First-principles data

With PBEsol, we obtain for Sc3Co6AlIn2 (C2/m) (remark: without LO-TO splitting) a highest Γ-point phonon frequency of 324 cm^-1.
With r2SCAN, we obtain for Li2Al2Se3Te (C2) (remark: without LO-TO splitting) a highest Γ-point phonon frequency of 376 cm^-1.
Calculations on barium pernitride (BaN2) (C2/c) (at the lattice parameters of RaN2) with PET-MAD-S 1.6 (machine-learned potential) (remark: without LO-TO splitting) yield a highest Γ-point phonon frequency of 1571 cm^-1.
With PET-OMAD-S (machine-learned potential), we obtain for KYS2 (R-3m) ((11-20) in-plane biaxial strain of +1%) (remark: without LO-TO splitting) a highest Γ-point phonon frequency of 265 cm^-1.
Calculations on Li2CaI4 (C2/m) with PBEsol (remark: without LO-TO splitting) yield a highest Γ-point phonon frequency of 316 cm^-1.
With PBEsol, we obtain for SrTaPt (P4/nmm) (remark: without LO-TO splitting) a highest Γ-point phonon frequency of 187 cm^-1.
Calculations on CsRb3Tl2In2Te4 (Pm) with HSE06 (remark: without LO-TO splitting) yield a highest Γ-point phonon frequency of 124 cm^-1.
With MACE-MPA-0 (machine-learned potential), we obtain for Li2Lu2STe3 (C2) (remark: without LO-TO splitting) a highest Γ-point phonon frequency of 294 cm^-1.
Calculations on chalcopyrite ZnGeAs2 (I-42d) (+3.6% biaxial strain in the (110) plane) with PBEsol (remark: without LO-TO splitting) yield a highest Γ-point phonon frequency of 257 cm^-1. In experiments on unstrained ZnGeAs2 (I-42d), the highest zone-centre phonon is 276 cm⁻¹ (room-temperature micro-Raman).
Calculations on Cu3In2AlO6 (C2/m) with r2SCAN (remark: without LO-TO splitting) yield a highest Γ-point phonon frequency of 707 cm^-1.
Calculations on LaAuO2 (R-3m) ((0001) in-plane biaxial strain of +1.5%) with MACE-MPA-0 (machine-learned potential) (remark: without LO-TO splitting) yield a highest Γ-point phonon frequency of 585 cm^-1.
With HSE06, we obtain for TiAgGa2 (P4/mmm) (at the lattice parameters of ZrAgGa2) (remark: without LO-TO splitting) a highest Γ-point phonon frequency of 204 cm^-1.